Compound, Symmetry, Functional, Result, lab value
cubic SrAu4Sb, F-43m, r²SCAN, σ_abs/V for a small spherical nanoparticle in water at λ = 400–700 nm 13 μm²/μm³; σ_abs/V for a small spherical nanoparticle in water at λ = 700–1350 nm 3.6 μm²/μm³, -
rhombohedral K3Ce3HfSe8, R-3m, r²SCAN+rVV10, μ_Ce 1.01 μ_B, -
monoclinic C11H13BrO2Se, Cc, HSE, computed energy band gap 3.78 eV, -
rhombohedral Cs2CrTe3O12, R-3m, r²SCAN shifted to the HSE06 gap, zero-frequency electronic refractive index 1.98; electronic part of the relative permittivity (εel) 3.93; refractive index at a wavelength of 589 nm 2.07; zero-frequency electronic birefringence Δn(0) 0.161; birefringence (λ = 589 nm) 0.261; direct absorption onset at α = 1 μm⁻¹ 2.47 eV, -
orthorhombic Pd2Pt2P, Ccc2, r²SCAN, bulk modulus B 194 GPa, -
monoclinic Na2Cr2TiS6, C2/m, r²SCAN, electron effective mass along a direction 4° from [100] 2.7 mₑ; me* along b 2.7 mₑ; electron effective mass me* at 4° from the (001) normal 12 mₑ, -
rhombohedral Mg2Al3MoS8, R-3m, r²SCAN, ⟨q_Bader⟩(Mg) 1.68 e; ⟨q_Bader⟩(Al) 2.36 e; ⟨q_Bader⟩(Mo) 1.46 e; ⟨q_Bader⟩(S) -1.49 e, -
orthorhombic K2UOSe3, Immm, r²SCAN+rVV10, conduction-band effective mass 3.20 mₑ, -
tetragonal Tl2SeBr4Cl2, I4/mmm, r²SCAN+rVV10 shifted to the HSE06 gap, zero-frequency electronic refractive index 2.51; electronic part of the relative permittivity (εel) 6.28; refractive index at a wavelength of 589 nm 2.79; zero-frequency electronic birefringence Δn(0) 0.175; birefringence (λ = 589 nm) 0.322; direct absorption onset at α = 1 μm⁻¹ 2.70 eV, -
hexagonal BaNiAl9, P63/mmc, r²SCAN, mean Bader atomic volume of barium 25.7 Å³; mean Bader atomic volume of nickel 30.2 Å³; mean Bader atomic volume of aluminum 16.4 Å³, -
V2Te3Se, C2/m, HSE, computed energy band gap 0.00 eV, -
orthorhombic HfPd2Ga2, Pmmn, r²SCAN, Hf-site Vzz -16.7 ×10²¹ V/m²; EFG asymmetry parameter η at the Hf site 0.26; magnitude of e²qQ/h at the Hf site 1362 MHz; highest pure quadrupole resonance frequency of hafnium 290 MHz, -
CaSiP2, P41212, r²SCAN, elastic shear modulus 37.7 GPa; Young's modulus (Y) 94.7 GPa; Poisson ratio (ν) 0.26; crystal density 2.55 g/cm³; bulk modulus under hydrostatic loading 64.6 GPa; A^U 0.63, -
V2Ni9As, P4/mmm, r²SCAN, V-site Vzz 1.30 ×10²¹ V/m²; EFG asymmetry parameter η at the V site 0.00; magnitude of e²qQ/h at the V site 1.63 MHz; highest pure quadrupole resonance frequency of vanadium 0.350 MHz; As-site Vzz 3.67 ×10²¹ V/m²; EFG asymmetry parameter η at the As site 0.00, -
orthorhombic CaCuGa4, Cmcm, r²SCAN, ε2 at 0.5 eV excluding the intraband (Drude) term 103; ε2 at 0.75 eV excluding the intraband (Drude) term 77; ε2 at 1 eV excluding the intraband (Drude) term 54; ε2 at 1.25 eV excluding the intraband (Drude) term 45; ε2 at 1.5 eV excluding the intraband (Drude) term 46; ε2 at 2 eV excluding the intraband (Drude) term 30, -
CaSbO2At, Cmcm, r²SCAN, conduction-band effective mass 0.61 mₑ, -
triclinic Li2AgPtCl8, P-1, r²SCAN, me* (DOS) 5.7 mₑ; effective density of states in the conduction band at 300 K 3.4e+20 cm^-3; energy separation to the next conduction band of the same spin 0.67 eV; hole eff. mass 0.67 mₑ; mdh* 3.4 mₑ; valence band effective density of states Nv at 300 K 1.6e+20 cm^-3, -
monoclinic K3Y2InSe6, C2/m, r²SCAN+rVV10, ⟨q_Bader⟩(K) 0.79 e; ⟨q_Bader⟩(Y) 1.98 e; ⟨q_Bader⟩(In) 1.28 e; ⟨q_Bader⟩(Se) -1.27 e, -
tetragonal Y4Rh3In, P4/mmm, r²SCAN, computed energy band gap 0.00 eV, -
Na3DyCl6, P21/c, r²SCAN+rVV10, bulk-to-shear modulus ratio 2.09; vl 3.68 km/s; transverse acoustic velocity 1.99 km/s; average speed of sound 2.22 km/s; θ_Debye 228 K; minimum lattice thermal conductivity 0.51 W/(m·K), -
monoclinic Ag2Pb2US6, C2/m, HSE, "computed smallest direct band-gap energy Eg,dir 1.74 eV; computed band gap with SOC 1.44 eV; computed lowest direct energy gap with spin–orbit effects 1.47 eV", -
Sr2PdAu3Al4, P-4m2, r²SCAN, CIELAB lightness 85; a* value -2; CIE 1976 b* coordinate 2; C*ab 3, -
Ba2CaPd3Sb4, P-4m2, r²SCAN+rVV10, wavelength of the reflectance dip 580 nm; minimum reflectance of the dip 31 %, -
monoclinic Al2TeSCl2, Cm, HSE, computed energy band gap 3.15 eV, -
orthorhombic Zr3Zn2Ga, Cmmm, r²SCAN, average interband contribution to Im(ε) in the 800–2500 nm range 37, -
orthorhombic RbPaVO4, Imma, r²SCAN+U, magnitude of the V spin magnetic moment with spin-orbit coupling 2.25 μ_B, -
Rb2Ba(SeO3)2, R-3m, r²SCAN+rVV10, conduction-band effective mass 1.90 mₑ, -
hexagonal manganese disulfide, P63mc, r²SCAN+rVV10, average volume per atom 18.3 Å³ per atom, MnS2 (Pa-3): volume 18.76 Å³/atom (diffraction)
triclinic C16H18CuO10, P-1, r²SCAN+rVV10, μ_Cu 0.69 μ_B, -
monoclinic Al2VO4(OH)3, C2/m, r²SCAN, "computed smallest direct band-gap energy Eg,dir 4.01 eV", -
cubic VMnRuGe, F-43m, r²SCAN, formation energy from the elements -0.29 eV per atom, -
trigonal Sr3Au4Zn2Al2, P-3m1, r²SCAN, D(EF) with spin-orbit interaction 0.52 per eV per atom, -